First-principles data

Calculations on orthorhombic ordered AlP0.2As0.2Sb0.6 (space group Imm2) (pressure: 1 GPa) with HSE06 yield a computed band gap of 1.5 eV.
Calculations on trigonal Se (space group P3121) with HSE06+D3(BJ) yield a computed smallest direct gap of 1.808 eV. In experiments on Se (P3121), the smallest direct gap is 1.95 eV (at an unstated temperature).
Calculations on tetragonal YAu2Ge2 (space group I4/mmm) with r2SCAN+SOC yield a density of states within about 0.2 eV of the Fermi level of 0.249 states/eV per atom.
With HSE06, we obtain for MgCo2Al3 (space group P4/mmm) (on the lattice of MgRu2Al3) a computed band gap of 0.0 eV.
Calculations on orthorhombic TiVNb2N2 (space group Imm2) with PBEsol yield a longitudinal speed of sound in a polycrystal of 6.904 km/s, a transverse speed of sound in a polycrystal of 3.640 km/s and an elastic Debye temperature of 521.5 K.
Calculations on tetragonal Lu3BiO4Br4 (space group I4mm) with rVV10 yield a formation energy of -2.6 eV/atom.
With PBEsol, we obtain for tetragonal LiKMoO4 (space group I-4) a computed band gap of 4.6 eV.
Calculations on Y3InO (space group Pm-3m) (on the lattice of Y3AlO) with HSE06 yield a density of states within about 0.2 eV of the Fermi level of 0.391 states/eV per atom.